DFT results

| formula | symmetry | system | theory | remark | ω_max(Γ) [1/cm] | experimental value |
|---|---|---|---|---|---|---|
| Cl2PtS2 | C2/m | - | vdW-DF3-opt2 | without LO-TO splitting | 428 | - |
| Ag5Cu3 | P4/mmm | -1.5% axial strain in the [110] direction | r²SCAN | without LO-TO splitting | 224 | - |
| Pd3Mg | I4/mmm | - | PET-OMAD-S (machine-learned potential) | without LO-TO splitting | 266 | - |
| In2La3Zn | P4/mmm | +2.25% (001) biaxial strain, out-of-plane dimension fixed | GGA-PBEsol | without LO-TO splitting | 109 | - |
| zinc-blende GaN | F-43m | +1.2% biaxial strain in the (110) plane | PBEsol+D3(BJ) | without LO-TO splitting | 540 | unstrained GaN (F-43m): highest zone-centre phonon = 552 cm⁻¹ |
| CdI6Pb2 | P-31m | under 3 GPa pressure | r2SCAN+D3(BJ) | without LO-TO splitting | 132 | - |
| Ge2SiSn | P3m1 | +4.5% axial strain in the [1-100] direction | SG4 | doubtful: differences from other cells or methods may come from unequal k-meshes, smearings or other settings; without LO-TO splitting | 368 | - |
| CoNiO2 | R-3m | +3.6% equibiaxial strain in (0001) | GGA-PBEsol | without LO-TO splitting | 722 | - |
| stannite Cu2ZnGeS4 | I-42m | -1.5% biaxial strain in the (001) plane | CHGNet 0.3.0 (machine-learned potential) | without LO-TO splitting | 281 | - |
| OSb | P-3m1 | - | rVV10 | without LO-TO splitting | 346 | - |
| K2O | Pnma | - | GGA-PBEsol | without LO-TO splitting | 319 | - |
| Al2GaMn | I4/mmm | - | r²SCAN | without LO-TO splitting | 368 | - |